- trigonal ZrAs2O6F2 [P-3m1, No. 164], at 8 GPa: GW (G₀W₀@HSE06) theoretical E_gap 6.95 eV
- TiSiC2 [P-4m2], at 4.5 GPa: r²SCAN cell volume per atom 11.5 A^3/atom
- tetragonal Pd2SrSiAs [I4mm, No. 107]: HSE12 C33 166.3 GPa, C44 56.40 GPa, Hill-averaged Poisson ratio 0.295, polycrystalline longitudinal sound velocity 4.846 km/s, polycrystalline shear wave velocity 2.615 km/s, θD from the mean sound velocity 326.5 K
- orthorhombic Al2In2NP3 [Amm2, No. 38], (001) plane strained biaxially by -4.5%: HSE theoretical E_gap 0.00 eV
- beta-vanadium(V) oxide, uniaxial strain ε = +1.2% along [100]: r2SCAN+D3(BJ) lattice parameter a 6.343 Å, b-axis lattice constant 3.526 Å, c lattice constant 7.074 Å, density ρ 3.819 g/cm3, average distance from each atom to its closest neighbor 1.688 Å, shortest O–neighbor distance in the first coordination shell 1.560 Å [experiment: V2O5 (beta, monoclinic high-pressure polymorph, P21/m): a = 7.114 Å (powder, crystal structure data from earlier work, on the paper's own axes); unstrained V2O5 (orthorhombic, Pmmn): density = 3.36 g/cm³]
- orthorhombic W3TaTi2 [Cmmm, No. 65]: r²SCAN minimum optical phonon frequency ω_min at the Γ point (imaginary modes negative) 84.84 cm⁻¹
- rhombohedral Cd2Mg2KAs3 [R-3m, No. 166]: GGA-PBEsol C44 20.13 GPa, Hill-averaged Poisson ratio 0.236, polycrystalline longitudinal sound velocity 3.983 km/s, polycrystalline shear wave velocity 2.342 km/s, θD from the mean sound velocity 264.0 K
- Hf2ZrSeS5 [Cm]: r²SCAN density ρ 5.417 g/cm3, average distance from each atom to its closest neighbor 2.542 Å, lattice parameter a 18.92 Å, b-axis lattice constant 3.709 Å, c lattice constant 6.009 Å, ∠(a, c) of the conventional cell 91.77 deg
- orthorhombic TlCuSSe [I2_12_12_1, No. 24]: r²SCAN density ρ 6.571 g/cm3, average distance from each atom to its closest neighbor 2.403 Å, lattice parameter a 5.744 Å, b-axis lattice constant 5.765 Å, c lattice constant 11.57 Å, mean distance between the thallium site and the 4 closest atoms 2.661 Å
- orthorhombic MnNb5 [Cmmm, No. 65]: MACE-MPA-0 (machine-learned potential) isotropic shear modulus μ (Hill approximation) 49.87 GPa, polycrystalline Young's modulus (Hill) 136.4 GPa, Hill-averaged Poisson ratio 0.367, polycrystalline longitudinal sound velocity 5.317 km/s, polycrystalline shear wave velocity 2.434 km/s, θD from the mean sound velocity 317.1 K
- ferroelectric lithium tantalate, uniaxial strain ε = +1.5% along [0001]: HSE06+BSE binding energy of the first direct exciton 0.562 eV, refractive index at 589 nm including excitonic effects 2.360 [experiment: unstrained LiTaO3 (trigonal, R3c): refractive index = 2.176 (at 633 nm)]
- triclinic Ti2Ag4S2Te3Se [P1, No. 1]: r²SCAN minimum optical phonon frequency ω_min at the Γ point (imaginary modes negative) 22.87 cm⁻¹
- LaAgZnAl2 [Imm2]: GGA-PBEsol density ρ 6.025 g/cm3, average distance from each atom to its closest neighbor 2.683 Å, lattice parameter a 4.296 Å, b-axis lattice constant 4.329 Å, c lattice constant 10.85 Å, mean distance between the lanthanum site and the 16 closest atoms 3.378 Å
- hexagonal Hf2SiB6 [P6/mmm, No. 191]: LDA density of states N(E) averaged over approximately EF ± 0.2 eV 0.194 states/eV per atom
- ScZrZn6 [P-6m2], on the lattice of YZrZn6: OFR2 density of states N(E) averaged over approximately EF ± 0.2 eV 0.466 states/eV per atom
- rhombohedral B2NSb [R3m, No. 160]: PET-OMAD-S (machine-learned potential) cell volume per atom 11.7 A^3/atom
- monoclinic Sc4SbTe4 [C2/m, No. 12], uniaxial strain ε = -1% along [001]: GGA-PBEsol density of states N(E) averaged over approximately EF ± 0.2 eV 0.322 states/eV per atom, ΔE vs. the undeformed cell 0.509 meV per atom, uniaxial stress (tension positive) -0.633 GPa
- monoclinic Al2Sr2O5 [C2/m, No. 12]: GGA-PBEsol formation enthalpy -2.95 eV/atom
- SrIrAl4Si2 [P4/mmm]: PET-OMAD-S (machine-learned potential) cell volume per atom 18.3 A^3/atom
- trigonal MoHf2C3 [P-3m1, No. 164]: GGA-PBEsol in-plane ρλ product 23.29 10⁻¹⁶ Ω m², c-axis resistivity–mean free path product 23.87 10⁻¹⁶ Ω m², Hill-averaged Poisson ratio 0.210, polycrystalline longitudinal sound velocity 6.869 km/s, polycrystalline shear wave velocity 4.161 km/s, θD from the mean sound velocity 607.7 K
- tetragonal CdAgNaGeSe4 [I-4, No. 82]: GGA-PBEsol (remark: doubtful) harmonic mean of the directional hole effective masses 0.260 m_e
- monoclinic InGeScTe3 [C2, No. 5]: r²SCAN cell volume per atom 29.4 A^3/atom
- trigonal MoNb2Zr3N6 [P3m1, No. 156]: r2SCAN+SOC theoretical E_gap 0.00 eV
- zinc-blende indium(III) antimonide: PET-OMAD-S+D3(BJ) (machine-learned potential) orientation-averaged phonon thermal conductivity at room temperature 13.80 W/(m K), Tr(κL)/3 at room temperature with zero isotopic mass variance 13.90 W/(m K) [experiment: thermal conductivity = 0.18 W/(cm K) (300 K)]